Calculated properties

delta-SnAu | hybrid DFT (HSE06) | mean atomic volume 23.1 Å³/atom; vs expt.: volume = 22.35 Å³/atom (diffraction)